Computed values

crystal & space group & system & method & remark & mean atomic volume [Å³/atom] & expt. \\
\hline
mullite-type Bi$_2$Al$_4$O$_9$ & - & -0.75% biaxial strain in the (001) plane & PET-OMat-S+D3(BJ) (machine-learned potential) & - & 12 & unstrained Bi2Al4O9 (Pbam): volume 11.91 Å³/atom (diffraction) \\
MgMnTe2 & R3m & - & PET-OMat-S (machine-learned potential) & not the ground state & 33 & - \\
Sr$_2$HfSnO$_6$ & P4/mmm & at 9 GPa & LDA & - & 13 & - \\
SiC & P-6m2 & - & r²SCAN+D3(BJ) & - & 9 & SiC (24-layer polytype, R3m): volume 10.37 Å³/atom (diffraction) \\
KRbSn2I6 & P4/mmm & - & PBE+D3(BJ) & - & 48 & - \\
ordered Sc$_{0.6}$Ga$_{0.4}$N & C2/m & - & PET-OMAD-S+D3(BJ) (machine-learned potential) & - & 10 & - \\
CsGaO$_2$ & Fd$\bar{3}$m & at 5 GPa & PBEsol & - & 18 & - \\
InGaAlAs3 & Imm2 & +3% biaxial strain in the (100) plane & PET-OMAD-S (machine-learned potential) & - & 26 & - \\
α-quartz silicon dioxide & P3$_2$21 & - & non-SCC DFTB (tight binding) & - & 12 & volume 12.57 Å³/atom (diffraction) \\
δ-tungsten mononitride & P$\bar{6}$m2 & -1% uniaxial strain along [1-100] & PET-OMat-S (machine-learned potential) & - & 10 & unstrained WN (P-6m2): volume 10.23 Å³/atom (diffraction) \\
In3N2As & Imm2 & -1% biaxial strain in the (001) plane & PBEsol & - & 19 & - \\
CdIn4As4S & R3m & - & PBE & - & 29 & - \\
BaCa2Ti3O9 & Cmmm & at 3 GPa & MACE-MPA-0 (machine-learned potential) & - & 12 & - \\
In2AsSb & P3m1 & - & MACE-MPA-0 (machine-learned potential) & - & 33 & - \\
rock-salt titanium mononitride & Fm$\bar{3}$m & - & LDA & - & 9 & volume 9.49 Å³/atom (diffraction) \\
HgCd2S2Se & P3m1 & -0.8% biaxial strain in the (0001) plane & PET-OMat-S (machine-learned potential) & - & 27 & - \\
LaAlRu & Imma & - & PBE & - & 20 & - \\
GaAlNP & Cm & -0.8% biaxial strain in the (001) plane & r2SCAN & - & 15 & - \\
Hf$_3$Si$_5$C$_4$Ge$_4$ & P3m1 & at 5 GPa & PBEsol & - & 16 & - \\
GeBi$_2$Se$_2$Te$_2$ & I$\bar{4}$m2 & - & PBE & - & 32 & - \\
Co$_2$Ti$_2$SiGe & P$\bar{6}$m2 & - & PET-OMat-S (machine-learned potential) & - & 14 & - \\
cubic perovskite PTO & - & - & SevenNet-l3i5+D3(BJ) (machine-learned potential) & - & 12 & PbTiO3 (P4mm): volume 12.68 Å³/atom (298 K, diffraction) \\
KBiTi$_2$O$_6$ & Fm$\bar{3}$m & - & LDA & - & 11 & - \\
ScCo$_3$C & Pm$\bar{3}$m & - & MACE-MPA-0 (machine-learned potential) & - & 11 & - \\
MoGeSi & I4mm & - & PET-OMat-S (machine-learned potential) & - & 14 & - \\
Fe6PtPd5 & P4/mmm & -2.4% uniaxial strain along [100] & PBE & - & 14 & - \\
GeC4Si3 & P3m1 & at 10 GPa & PBE & - & 11 & - \\
ScMg$_2$Se$_3$F & P$\bar{6}$m2 & +1.5% biaxial strain in the (0001) plane & WC & - & 19 & - \\
CoFe & R$\bar{3}$m & - & MACE-MPA-0 (machine-learned potential) & - & 12 & CoFe (Pm-3m): volume 11.66 Å³/atom (diffraction) \\
Rb$_2$CdSe$_2$O$_6$ & R$\bar{3}$m & - & r2SCAN & - & 17 & volume 17.07 Å³/atom (298 K, diffraction) \\
ordered SnS$_{1.75}$Se$_{0.25}$ & Pm & +3% uniaxial strain along [100] & SevenNet-l3i5+D3(BJ) (machine-learned potential) & - & 24 & - \\
CoNi$_2$GeAl$_2$ & P4mm & - & PBE & - & 12 & - \\